First-principles data

According to r2SCAN meta-GGA, CaPbHf2O6 in #44 has a cell volume per atom of 13.4 Å³ per atom.
According to PET-OMAD-S (machine-learned potential), Mo in Im-3m (+1.6% biaxial strain in the (111) plane) has a cell volume per atom of 15.6 Å³ per atom. Experiment gives unstrained Mo (Im-3m) a volume of 15.59 Å³/atom (diffraction).
According to WC, VNi in Cmmm has a cell volume per atom of 11.7 Å³ per atom.
At the r2SCAN meta-GGA level, PdNi2Ga in #123 ((110)-plane biaxial strain: +1.6%) shows a cell volume per atom of 12.6 Å³ per atom.
According to DFT-LDA, Pd3In in #221 ((111)-plane biaxial strain: +0.75%) has a cell volume per atom of 15.3 Å³ per atom.
According to MS1, VPd2Ag in P4/mmm has a cell volume per atom of 14.8 Å³ per atom.
According to vdW-DF3-opt1, AgHg2GaSe4 in #121 has a cell volume per atom of 26.9 Å³ per atom.
According to PET-OMat-S (machine-learned potential), MgCu2SnSSe3 in #8 has a cell volume per atom of 23.7 Å³ per atom.